DFT results

When AuPt2Y3 (P4/mmm, No. 123) is calculated with r²SCAN, the unscreened plasma frequency is 5.58 eV, the Fermi-surface rms average of v_F is 6.82 ×10⁵ m/s, the λ × ρ_0 is 11.3 ×10⁻¹⁶ Ω m², the smallest intraband plasma frequency is 4.87 eV, the ħω_p (max) is 5.90 eV and the ρ_0λ along the best axis is 10.3 ×10⁻¹⁶ Ω m².
We ran r²SCAN on CaLa6Zn5 (Cmmm) and found that its unscreened plasma frequency is 2.26 eV, its Fermi-surface rms average of v_F is 2.61 ×10⁵ m/s, its λ × ρ_0 is 27.3 ×10⁻¹⁶ Ω m², its smallest intraband plasma frequency is 2.09 eV, its ħω_p (max) is 2.42 eV and its ρ_0λ along the best axis is 24.9 ×10⁻¹⁶ Ω m².
We ran r2SCAN+rVV10 on LaSb3Ti (Pbcm, No. 57) and found that its unscreened plasma frequency is 3.35 eV, its Fermi-surface rms average of v_F is 5.25 ×10⁵ m/s, its λ × ρ_0 is 26.0 ×10⁻¹⁶ Ω m², its smallest intraband plasma frequency is 1.18 eV, its ħω_p (max) is 4.07 eV and its ρ_0λ along the best axis is 18.4 ×10⁻¹⁶ Ω m².
We ran r²SCAN on Al2LaPd (Cmcm, No. 63) and found that its unscreened plasma frequency is 3.92 eV, its Fermi-surface rms average of v_F is 4.12 ×10⁵ m/s, its λ × ρ_0 is 14.0 ×10⁻¹⁶ Ω m², its smallest intraband plasma frequency is 2.70 eV, its ħω_p (max) is 4.65 eV and its ρ_0λ along the best axis is 10.2 ×10⁻¹⁶ Ω m².
We ran r²SCAN on MnPt4Si3Sr2 (P-4m2, No. 115) and found that its unscreened plasma frequency is 3.23 eV, its Fermi-surface rms average of v_F is 4.52 ×10⁵ m/s, its λ × ρ_0 is 23.2 ×10⁻¹⁶ Ω m², its smallest intraband plasma frequency is 1.21 eV, its ħω_p (max) is 3.87 eV and its ρ_0λ along the best axis is 16.6 ×10⁻¹⁶ Ω m².
We ran r²SCAN on NiRhTa2 (P4mm, No. 99) and found that its unscreened plasma frequency is 3.83 eV, its Fermi-surface rms average of v_F is 4.24 ×10⁵ m/s, its λ × ρ_0 is 15.2 ×10⁻¹⁶ Ω m², its smallest intraband plasma frequency is 2.80 eV, its ħω_p (max) is 4.25 eV and its ρ_0λ along the best axis is 12.2 ×10⁻¹⁶ Ω m².
When Sc5Pd9Si7 (P-6) is calculated with r²SCAN, the unscreened plasma frequency is 1.31 eV, the Fermi-surface rms average of v_F is 1.89 ×10⁵ m/s, the λ × ρ_0 is 58.8 ×10⁻¹⁶ Ω m², the smallest intraband plasma frequency is 1.19 eV, the ħω_p (max) is 1.54 eV and the ρ_0λ along the best axis is 42.0 ×10⁻¹⁶ Ω m².
When AgPu2S4 (Fd-3m) is calculated with r2SCAN+rVV10, the unscreened plasma frequency is 0.58 eV, the Fermi-surface rms average of v_F is 0.44 ×10⁵ m/s, the λ × ρ_0 is 72.7 ×10⁻¹⁶ Ω m² and the charge-current spin polarization P_j is 100 %.
When Ba3In4Mg7 (C2/m, No. 12) is calculated with r²SCAN, the unscreened plasma frequency is 2.86 eV, the Fermi-surface rms average of v_F is 4.18 ×10⁵ m/s, the λ × ρ_0 is 26.8 ×10⁻¹⁶ Ω m², the smallest intraband plasma frequency is 2.44 eV, the ħω_p (max) is 3.38 eV and the ρ_0λ along the best axis is 19.0 ×10⁻¹⁶ Ω m².
When Ca6InPt2 (Immm, No. 71) is calculated with r²SCAN, the unscreened plasma frequency is 2.30 eV, the Fermi-surface rms average of v_F is 3.15 ×10⁵ m/s, the λ × ρ_0 is 33.2 ×10⁻¹⁶ Ω m², the smallest intraband plasma frequency is 1.61 eV, the ħω_p (max) is 2.84 eV and the ρ_0λ along the best axis is 24.3 ×10⁻¹⁶ Ω m².
When Al2Au3CuZr2 (P3m1, No. 156) is calculated with r²SCAN, the unscreened plasma frequency is 3.23 eV, the Fermi-surface rms average of v_F is 3.71 ×10⁵ m/s, the λ × ρ_0 is 19.4 ×10⁻¹⁶ Ω m², the smallest intraband plasma frequency is 2.44 eV, the ħω_p (max) is 3.56 eV and the ρ_0λ along the best axis is 18.2 ×10⁻¹⁶ Ω m².
We ran r²SCAN on Cu3HfSc2 (Cmmm, No. 65) and found that its unscreened plasma frequency is 4.46 eV, its Fermi-surface rms average of v_F is 4.15 ×10⁵ m/s, its λ × ρ_0 is 10.8 ×10⁻¹⁶ Ω m², its smallest intraband plasma frequency is 4.21 eV, its ħω_p (max) is 4.81 eV and its ρ_0λ along the best axis is 9.92 ×10⁻¹⁶ Ω m².
When Ru2HfGa (Fm-3m) is calculated with r²SCAN, the unscreened plasma frequency is 4.59 eV, the Fermi-surface rms average of v_F is 3.71 ×10⁵ m/s and the λ × ρ_0 is 9.13 ×10⁻¹⁶ Ω m².
When CaMgNi3B (P6/mmm) is calculated with r²SCAN, the unscreened plasma frequency is 3.95 eV, the Fermi-surface rms average of v_F is 4.44 ×10⁵ m/s, the λ × ρ_0 is 15.8 ×10⁻¹⁶ Ω m², the smallest intraband plasma frequency is 3.26 eV, the ħω_p (max) is 5.05 eV and the ρ_0λ along the best axis is 10.5 ×10⁻¹⁶ Ω m².
When AgAu (Pmmn, No. 59) is calculated with r²SCAN, the unscreened plasma frequency is 8.42 eV, the Fermi-surface rms average of v_F is 13.3 ×10⁵ m/s, the λ × ρ_0 is 9.42 ×10⁻¹⁶ Ω m², the smallest intraband plasma frequency is 7.80 eV, the ħω_p (max) is 9.09 eV and the ρ_0λ along the best axis is 8.05 ×10⁻¹⁶ Ω m². Experimentally, Au0.5Ag0.5 (alloy, Fm-3m) has a plasma energy of 9.02 eV (film, Drude term of a Drude plus two-critical-point model).
When Ga3In7Sn2 (P2/m, No. 10) is calculated with r²SCAN, the unscreened plasma frequency is 5.28 eV, the Fermi-surface rms average of v_F is 8.47 ×10⁵ m/s, the λ × ρ_0 is 15.9 ×10⁻¹⁶ Ω m², the smallest intraband plasma frequency is 4.58 eV, the ħω_p (max) is 6.04 eV and the ρ_0λ along the best axis is 12.7 ×10⁻¹⁶ Ω m².
When Au2BaSn4 (P42/mnm, No. 136) is calculated with r²SCAN, the unscreened plasma frequency is 4.63 eV, the Fermi-surface rms average of v_F is 6.90 ×10⁵ m/s, the λ × ρ_0 is 17.3 ×10⁻¹⁶ Ω m², the smallest intraband plasma frequency is 4.10 eV, the ħω_p (max) is 4.87 eV and the ρ_0λ along the best axis is 15.5 ×10⁻¹⁶ Ω m².
We ran r²SCAN on Al5NiPtSr (Imm2, No. 44) and found that its unscreened plasma frequency is 4.63 eV, its Fermi-surface rms average of v_F is 7.09 ×10⁵ m/s, its λ × ρ_0 is 18.0 ×10⁻¹⁶ Ω m², its smallest intraband plasma frequency is 4.05 eV, its ħω_p (max) is 5.43 eV and its ρ_0λ along the best axis is 13.5 ×10⁻¹⁶ Ω m².
When Be8PtV3 (P3m1, No. 156) is calculated with r²SCAN, the unscreened plasma frequency is 1.51 eV, the Fermi-surface rms average of v_F is 1.55 ×10⁵ m/s, the λ × ρ_0 is 37.1 ×10⁻¹⁶ Ω m², the smallest intraband plasma frequency is 1.44 eV, the ħω_p (max) is 1.55 eV and the ρ_0λ along the best axis is 36.9 ×10⁻¹⁶ Ω m².
When C3In3Sc4Y2 (C2/c, No. 15) is calculated with r²SCAN, the unscreened plasma frequency is 2.55 eV, the Fermi-surface rms average of v_F is 3.14 ×10⁵ m/s, the λ × ρ_0 is 30.9 ×10⁻¹⁶ Ω m², the smallest intraband plasma frequency is 0.92 eV, the ħω_p (max) is 3.08 eV and the ρ_0λ along the best axis is 22.4 ×10⁻¹⁶ Ω m².
When SrMgIrZn2 (P4/mmm) is calculated with r²SCAN, the unscreened plasma frequency is 4.70 eV, the Fermi-surface rms average of v_F is 7.30 ×10⁵ m/s, the λ × ρ_0 is 18.8 ×10⁻¹⁶ Ω m², the smallest intraband plasma frequency is 4.52 eV, the ħω_p (max) is 4.79 eV and the ρ_0λ along the best axis is 18.3 ×10⁻¹⁶ Ω m².
We ran r²SCAN on ErPtAl (Pnma) and found that its unscreened plasma frequency is 3.71 eV, its Fermi-surface rms average of v_F is 4.96 ×10⁵ m/s, its λ × ρ_0 is 19.5 ×10⁻¹⁶ Ω m², its smallest intraband plasma frequency is 2.95 eV, its ħω_p (max) is 4.04 eV and its ρ_0λ along the best axis is 16.6 ×10⁻¹⁶ Ω m².
We ran r²SCAN on InLaY (I4mm, No. 107) and found that its unscreened plasma frequency is 2.70 eV, its Fermi-surface rms average of v_F is 3.78 ×10⁵ m/s, its λ × ρ_0 is 29.4 ×10⁻¹⁶ Ω m², its smallest intraband plasma frequency is 1.17 eV, its ħω_p (max) is 3.20 eV and its ρ_0λ along the best axis is 21.4 ×10⁻¹⁶ Ω m².
We ran r²SCAN on Rh5Ti6V (Cmmm, No. 65) and found that its unscreened plasma frequency is 3.64 eV, its Fermi-surface rms average of v_F is 3.28 ×10⁵ m/s, its λ × ρ_0 is 13.0 ×10⁻¹⁶ Ω m², its smallest intraband plasma frequency is 2.99 eV, its ħω_p (max) is 4.53 eV and its ρ_0λ along the best axis is 8.62 ×10⁻¹⁶ Ω m².
When Cr4FeNb5 (P4/mmm, No. 123) is calculated with r²SCAN, the unscreened plasma frequency is 5.06 eV, the Fermi-surface rms average of v_F is 4.56 ×10⁵ m/s, the λ × ρ_0 is 9.74 ×10⁻¹⁶ Ω m², the smallest intraband plasma frequency is 4.11 eV, the ħω_p (max) is 5.47 eV and the ρ_0λ along the best axis is 8.27 ×10⁻¹⁶ Ω m².
We ran r²SCAN on Y4PtSeS2 (P2/m) and found that its unscreened plasma frequency is 2.94 eV, its Fermi-surface rms average of v_F is 3.94 ×10⁵ m/s, its λ × ρ_0 is 23.8 ×10⁻¹⁶ Ω m², its smallest intraband plasma frequency is 2.72 eV, its ħω_p (max) is 3.30 eV and its ρ_0λ along the best axis is 19.8 ×10⁻¹⁶ Ω m².
When AlMn (Pnma, No. 62) is calculated with r²SCAN, the unscreened plasma frequency is 4.70 eV, the Fermi-surface rms average of v_F is 5.26 ×10⁵ m/s, the λ × ρ_0 is 14.0 ×10⁻¹⁶ Ω m², the smallest intraband plasma frequency is 3.87 eV, the ħω_p (max) is 5.72 eV and the ρ_0λ along the best axis is 9.12 ×10⁻¹⁶ Ω m².
When Au4In2SbSn (Fmmm, No. 69) is calculated with r²SCAN, the unscreened plasma frequency is 8.06 eV, the Fermi-surface rms average of v_F is 12.3 ×10⁵ m/s, the λ × ρ_0 is 9.88 ×10⁻¹⁶ Ω m², the smallest intraband plasma frequency is 7.89 eV, the ħω_p (max) is 8.27 eV and the ρ_0λ along the best axis is 9.08 ×10⁻¹⁶ Ω m².
We ran r²SCAN on La5Ag4Au (P4/mmm) and found that its unscreened plasma frequency is 4.79 eV, its Fermi-surface rms average of v_F is 5.78 ×10⁵ m/s, its λ × ρ_0 is 13.0 ×10⁻¹⁶ Ω m², its smallest intraband plasma frequency is 4.42 eV, its ħω_p (max) is 4.97 eV and its ρ_0λ along the best axis is 12.1 ×10⁻¹⁶ Ω m².
We ran r²SCAN on SmTlZn (P63/mmc, No. 194) and found that its unscreened plasma frequency is 3.18 eV, its Fermi-surface rms average of v_F is 4.37 ×10⁵ m/s, its λ × ρ_0 is 26.2 ×10⁻¹⁶ Ω m², its smallest intraband plasma frequency is 2.10 eV, its ħω_p (max) is 3.60 eV and its ρ_0λ along the best axis is 21.5 ×10⁻¹⁶ Ω m².
We ran r²SCAN on SrRh5P3 (Cmcm) and found that its unscreened plasma frequency is 2.05 eV, its Fermi-surface rms average of v_F is 2.85 ×10⁵ m/s, its λ × ρ_0 is 35.5 ×10⁻¹⁶ Ω m², its smallest intraband plasma frequency is 1.87 eV, its ħω_p (max) is 2.19 eV and its ρ_0λ along the best axis is 31.5 ×10⁻¹⁶ Ω m².
When CoCuS4 (P21/c, No. 14) is calculated with r²SCAN, the unscreened plasma frequency is 2.77 eV, the Fermi-surface rms average of v_F is 3.62 ×10⁵ m/s, the λ × ρ_0 is 26.1 ×10⁻¹⁶ Ω m², the smallest intraband plasma frequency is 2.62 eV, the ħω_p (max) is 2.92 eV and the ρ_0λ along the best axis is 23.8 ×10⁻¹⁶ Ω m².